We ran DFT-r2SCAN on Ba5CaSr3Mg3 (space group Cmm2) and found that its volume per atom is 49.7 A^3/atom.

When Sr2CuO3 (space group Immm) (+2% uniaxial strain along [001]) is calculated with r2SCAN+rVV10, the volume per atom is 14.4 A^3/atom. Experiment gives unstrained Sr2CuO3 (Immm) a volume of 14.54 Å³/atom (diffraction).